Calculated properties

| Compound | Space group | Case | Method | Remark | Average volume per atom [Å³/atom] | experiment |
|---|---|---|---|---|---|---|
| Rb2CuAuCl2Br4 | I4/mmm, #139 | - | DFT (r2SCAN) | - | 30.0 | - |
| cadmium selenide | P42/mnm, #136 | +4.5% biaxial strain in the (100) plane | hybrid DFT (HSE06) | - | 31.1 | unstrained CdSe (P63mc): volume 28.05 Å³/atom (diffraction) |
| Ti6CrMn5 | Cmmm, #65 | - | DFT (r2SCAN) | doubtful | 14.1 | - |
| ordered Mg0.4Cd0.4Zn0.2S | P1, #1 | P1 order with 55% unlike pairs | PET-OMAD-S+D3(BJ) (machine-learned potential) | - | 22.0 | - |
| Hf3PdO | Cmcm | - | DFT-PBEsol | - | 16.1 | - |
| W3Pd2 | I4/mmm, #139 | +2% biaxial strain in the (110) plane | DFT (r2SCAN) | - | 15.4 | - |
| V4CrMn3 | P4/mmm, #123 | - | PET-OMat-S (machine-learned potential) | - | 12.0 | - |
| MoNO5 | C2/c, #15 | at 4 GPa | PET-OMat-S (machine-learned potential) | - | 10.6 | - |